Crystal & Symmetry & System & Functional & Remark & Result & experimental value \\
\hline
Zr8V & I4/mmm & - & MACE-MPA-0 (machine-learned potential) & not the ground state; without LO-TO splitting & highest Γ-point phonon frequency 127 1/cm & - \\
Ag2ZnGeS2Se2 & Fmm2 & - & MACE-MPA-0+D3(BJ) (machine-learned potential) & - & lowest zone-center optical phonon frequency (negative if imaginary) 33.97 1/cm & - \\
RbLiGeF6 & P312 & - & PBE0 & - & computed band gap 9.42 eV & - \\
Mo2TaSe2Te4 & P3m1 & - & SCAN+rVV10 & - & mean density of states in a window of roughly ±0.2 eV centred on EF 0.460 states/eV per atom & - \\
Ge2SnSSe2 & Imm2 & - & PET-OMat-S (machine-learned potential) & - & average volume per atom 24.4 A^3/atom & - \\
C8H7BrO2Ru & P-1 & at a pressure of 6 GPa & HSEsol & - & computed band gap 3.54 eV & - \\
L10 NiFe & P4/mmm & - & r²SCAN & - & net magnetic moment μ 1.76 Bohr magnetons per atom & Fe0.5Ni0.5 (alloy, Fm-3m): saturation moment per atom = 1.69 μB (experimental value quoted from Swartzendruber et al.) \\
MnP-type WP & Pnma & uniaxially strained by +0.75% along [010] & r²SCAN & - & mean density of states in a window of roughly ±0.2 eV centred on EF 0.371 states/eV per atom; energy difference ΔE with respect to the unstrained lattice 0.651 meV per atom; uniaxial stress σ (positive in tension) 1.949 GPa & - \\
TaAl5 & R32 & - & LAK & - & mean density of states in a window of roughly ±0.2 eV centred on EF 0.194 states/eV per atom & - \\
SrPtPb & P213 & +1.5% biaxial strain parallel to (001) & r²SCAN & - & mean density of states in a window of roughly ±0.4 eV centred on EF 0.479 states/eV per atom; energy difference ΔE with respect to the unstrained lattice 2.701 meV per atom; mean in-plane normal stress in the tension-positive convention 0.972 GPa & - \\
huanzalaite (MgWO4) & - & +1% biaxial strain parallel to (001) & mTASK & - & electron band mass 2.45 m_0 & - \\
TiVGe4 & F222 & +2.4% biaxial strain parallel to (001) & r²SCAN & - & lattice parameter a 5.043 angstrom; b-axis lattice constant 8.708 angstrom; lattice parameter c 8.569 angstrom; density 6.872 g cm⁻³; mean NN distance 2.586 angstrom; shortest center-to-vertex distance in the Ti coordination polyhedron 2.584 angstrom & - \\
Ba2Sc2O5 & P21/c & - & r²SCAN & - & ΔEf -3.29 eV atom⁻¹ & - \\
RaCaScBiO6 & F-43m & - & r²SCAN & - & ΔEf -2.56 eV atom⁻¹ & - \\
Ta3Pd & Cmmm & at a pressure of 12 GPa & r²SCAN & - & mean density of states in a window of roughly ±0.2 eV centred on EF 0.859 states/eV per atom; avg. Fermi velocity vF 4.421 10⁵ m/s & - \\
brannerite-type ZnV2O6 & - & -1.5% biaxial strain parallel to (010) & r²SCAN & - & longest O bond length in the first coordination shell 1.851 angstrom; strain perpendicular to the (010) plane 1.078 % & - \\
Lu2NiO4 & Fmmm & - & HSE06 & - & computed band gap 2.87 eV & - \\
ordered Zn0.2Hg0.8Se0.4Te0.6 & I-4m2 & - & SG4 & - & average volume per atom 30.9 A^3/atom & - \\
MgMnZn & P4/nmm & - & r²SCAN+rVV10 & - & mean density of states in a window of roughly ±0.2 eV centred on EF 0.568 states/eV per atom & - \\
Hf5Ru & P4/mmm & - & PBEsol & - & mean density of states in a window of roughly ±0.2 eV centred on EF 0.995 states/eV per atom & - \\
NiIn4Ag & P4/mmm & +1% biaxial strain parallel to (001) & MACE-MPA-0 (machine-learned potential) & - & average volume per atom 21.5 A^3/atom & - \\
Sc4PtCu2Ga & R-3m & - & HSE12s & - & mean density of states in a window of roughly ±0.2 eV centred on EF 0.525 states/eV per atom & - \\
Sr2ZrSnO6 & P21/c & - & rigid-ion Morse (force field) & - & G_VRH 85.34 GPa; polycrystalline Young's modulus (Hill) 215.8 GPa; Poisson's ratio (Voigt–Reuss–Hill average) 0.264; vL (polycrystal) 6.756 km s⁻¹; shear sound speed (polycrystalline) 3.825 km s⁻¹; Debye temperature from elastic constants 529.3 K & - \\
RbAgSiH6 & P312 & - & PBEsol & - & average volume per atom 13.5 A^3/atom & - \\
Sc6TeS4 & C2/m & - & PBEsol & - & average volume per atom 19.3 A^3/atom & - \\
In3Al2B2N7 & I4mm & at a pressure of 6 GPa & r²SCAN & - & computed band gap 0.00 eV & - \\
Na2N2F & C2/m & - & r²SCAN & - & ΔEf -1.24 eV atom⁻¹ & - \\
C8H7SbTe2 & P21 & - & rVV10 & - & computed band gap 0.60 eV & - \\
CaZrSe3 & Pnma & in the SrZrSe3 lattice & TASK & - & computed Eg^dir 1.275 eV & - \\
LaNiAs2 & P4/nmm & +1% biaxial strain parallel to (001) & PBEsol+DMFT & - & largest paramagnetic-state d-shell local moment at long times 0.097 μB; maximum equal-time d-shell moment 1.005 μB; quasiparticle mass enhancement 1/Z 1.209 & - \\
NaCdF3 & Pm-3m & - & PBEsol+D3(BJ) & - & G_VRH 18.47 GPa; polycrystalline Young's modulus (Hill) 50.79 GPa; c11 134.6 GPa; c12 33.94 GPa; c44 7.98 GPa & - \\
CdTiWO6 & P-31c & - & r²SCAN & - & average volume per atom 12.2 A^3/atom & - \\